DFT results

intermetallic TiTaNb3 [Fmm2]; MACE-MPA-0 (machine-learned potential) (remark: without LO-TO splitting); top optical phonon 158 cm⁻¹
Zn2CrAl3O8 (zinc chromium aluminum oxide) [R-3m]; M06-SX; net moment 0.21 μB per atom
Cs2KMn2F7 [I4/mmm]; PBE+U; energy of formation -3.01 eV per atom
PtNi6AgAl8 [Cmmm]; PBEsol; lattice constant a 5.754 Å; lattice constant b 24.35 Å; lattice constant c 2.863 Å; density 7.211 g/cm³; mean distance to the nearest neighbour 2.504 Å
hexagonal WO3 [P6/mmm], +2.25% shear strain between [1-100] and [0001]; evGW0@PBEsol; calculated band gap 1.53 eV [measured: WO3 (hexagonal, P6/mmm): optical gap 3.17 eV (nanostructure, hydrothermal nanosheet film grown with 20% ethanol, UV-Vis Tauc plot)]
Ag2MoBr6 (silver molybdenum bromide) [R-3], -0.5% uniaxial strain along [11-20]; rev-vdW-DF2; density of states within about 0.2 eV of the Fermi level 0.522 states/eV per atom; spin polarisation near the Fermi level 99.86 %; largest spin moment on one atom 1.776 μB; energy relative to the unstrained cell 0.074 meV/atom; uniaxial stress, positive in tension -0.130 GPa
CaGe2P2 [R-3m], -0.8% biaxial strain in the (0001) plane; r²SCAN; lattice constant a 3.790 Å; lattice constant c 24.70 Å; density 4.009 g/cm³; mean distance to the nearest neighbour 2.567 Å; shortest distance from Ca to its first shell of neighbours 2.902 Å; longest distance from Ca to its first shell of neighbours 2.902 Å
intermetallic PdIn5 [P4/mmm], +1.5% uniaxial strain along [110], other dimensions held; OFR2; density of states within about 0.2 eV of the Fermi level 0.385 states/eV per atom
triclinic NbS3, +1.5% shear strain between [100] and [010]; GFN1-xTB (tight binding) (remark: doubtful); energy relative to the unstrained cell 0.318 meV/atom; shear stress 0.416 GPa
C3Si7 [Cm], +2.4% biaxial strain in the (001) plane; MEAM (force field); energy relative to the unstrained cell 12.50 meV/atom; mean in-plane stress, positive in tension 5.781 GPa
WAs2 [C2/m]; RPA@r2SCAN; energy of formation -0.12 eV per atom
intermetallic CdRuGa [Cmcm]; PBEsol+DMFT; largest lasting moment of a d shell in the paramagnet 0.086 μB; largest instantaneous moment of a d shell 1.421 μB; mass enhancement of the quasiparticles 1.164
Al4NP2Sb [P3m1]; PBEsol; energy of formation -0.35 eV per atom
Zn4HgS3Se2 [Imm2], +1.2% biaxial strain in the (100) plane; r²SCAN; volume 22.3 Å³ per atom
BeMg3S4 (beryllium magnesium sulfide) [I-42m]; r²SCAN; mean electron mass 0.43 electron masses
In3CuAs2S2 [P-4m2]; r²SCAN; elastic constant C44 34.10 GPa; Poisson's ratio (Hill average) 0.319; longitudinal speed of sound in a polycrystal 4.352 km/s; transverse speed of sound in a polycrystal 2.242 km/s; elastic Debye temperature 256.5 K
BaPb2Te3 [P-3m1], -1% biaxial strain in the (0001) plane; LDA; mean electron mass 0.17 electron masses
Cd5Hg3Se6Te2 [R3m], +1.5% uniaxial strain along [1-100]; MACE-MPA-0 (machine-learned potential); volume 32.4 Å³ per atom
CaMn2O5 (calcium manganese oxide) [Pmmn], +3% uniaxial strain along [001], other dimensions held; PBEsol; net moment 0.00 μB per atom
Ta5C6 (tantalum carbide) [Cmmm], on the lattice of Ta5B6; PBEsol; density of states within about 0.4 eV of the Fermi level 0.354 states/eV per atom
RbCsH2Cl4 [I422]; MACE-MPA-0 (machine-learned potential) (remark: without LO-TO splitting); top optical phonon 1049 cm⁻¹
ThTeF2 [Pmmn]; SevenNet-l3i5 (machine-learned potential) (remark: doubtful: it relaxed to a cell whose proportions differ from the given one's by over 8%); shear modulus (Hill average) 27.26 GPa; Young's modulus (Hill average) 74.43 GPa; Poisson's ratio (Hill average) 0.365; longitudinal speed of sound in a polycrystal 3.926 km/s; transverse speed of sound in a polycrystal 1.808 km/s; elastic Debye temperature 224.2 K
dolomite-type CdMgC2O6 [R-3]; HSE06+BSE; binding energy of the lowest direct exciton 1.918 eV; energy of the lowest bright exciton 5.600 eV; refractive index at 589 nm with excitons 1.813
tetragonal perovskite HfSrO3, -0.75% uniaxial strain along [110]; PBEsol; mean electron mass 0.63 electron masses
FrCrTe2 [R-3m]; HSE06; shear modulus (Hill average) 20.59 GPa; Young's modulus (Hill average) 51.04 GPa; elastic constant C11 62.68 GPa; elastic constant C12 14.80 GPa; elastic constant C13 18.70 GPa; elastic constant C33 64.29 GPa
intermetallic Fe8Co3Pt2Ni3 [Amm2]; PBEsol; net moment 1.76 μB per atom
intermetallic Mg2NiCu [Fm-3m]; SCAN; calculated band gap 0.00 eV
ordered GaP0.5As0.5 [P4/mmm], on the lattice of In2PAs; HSE06; mean Fermi velocity 7.841 10⁵ m/s
Heusler GaMnCo2 [Fm-3m], +1.2% biaxial strain in the (001) plane; r²SCAN; net moment 1.07 μB per atom [measured: GaMnCo2 (Fm-3m): net moment 1.02 μB/atom (at 5 K, by SQUID magnetometry, on a single crystal)]
PtCoGeSi [P4mm], on the lattice of PtTiGeSi; r2SCAN+SOC; largest spin moment on one atom 1.046 μB; largest orbital moment on one atom, in size 0.051 μB
Pb4H8N2S2 [C2/c]; r2SCAN+rVV10; volume 16.1 Å³ per atom
FeNb2S6 (iron niobium sulfide) [Cm], +1.6% uniaxial strain along [010]; MS0 (remark: doubtful); mean electron mass 0.52 electron masses